First-principles data

| formula | space group | case | functional | remark | result | experiment |
|---|---|---|---|---|---|---|
| LuHCl | R-3m, rhombohedral | isolated sheet, number of layers: 2 | r²SCAN+rVV10+SOC | - | density of states within about 0.2 eV of the Fermi energy 0.133 states/eV per atom | - |
| ZrSn2S2Se4 | Cm, monoclinic | isolated sheet, 1L | r²SCAN+D3(BJ) | doubtful | EA 5.6 eV | - |
| SrCaGaSi | Amm2 | neutral Si-on-Ga antisite, 28-atom cell | r²SCAN+SOC | - | density of states within about 0.4 eV of the Fermi energy 0.331 states/eV per atom | - |
| PbSnSTe | Cm | - | LDA | - | average electron effective mass 0.32 mₑ | - |
| InGaB3Sb5 | Cm, monoclinic | - | r2SCAN | - | calculated band gap 0.0 eV | - |
| TlHgCl3 | Pnma | - | r²SCAN+SOC | - | calculated width of the largest electronic gap close to EF 3.029 eV; calculated E_LUMO − E_HOMO 3.029 eV | band gap = 2.74 eV (single crystal, 292 K, optical absorption edge) |
| BaAgSi | - | (11-20) film, about 11 Å thick (on the ordered crystal's own axes), with Cu for the outermost Ag | HSE06 | - | E_vac − EF 3.0 eV | - |
| WTi2O6 | - | (10-10) film, about 13 Å thick (on the ordered crystal's own axes), with Mo for the outermost Ti | HSE06 | - | density of states within about 0.2 eV of the Fermi energy 0.115 states/eV per atom; spin polarization near EF 80.36 %; highest spin moment of any atom 0.968 μB | - |
| Sc3In2Al | P4/mmm | neutral Al vacancy, 24-atom cell, from the pure elements | r2SCAN | - | energy of formation 2.2 eV | - |
| magnesium tetraboride | Pnma, orthorhombic | scandium incorporated on the magnesium sublattice (ScMg), substitution level 1/8 | HSE06 | doubtful: it includes the strain energy of another functional's geometry | ΔE_sub -0.7 eV | - |
| SrCaPdGa | Amm2, orthorhombic | - | HSEsol | - | density of states within about 0.2 eV of the Fermi energy 0.473 states/eV per atom; mean Fermi speed 5.945 10⁵ m/s | - |
| (010)-oriented scandium(III) selenide surface | Fddd, orthorhombic | 8.0 Å thick film | HISS | - | VBM depth below vacuum 6.1 eV | - |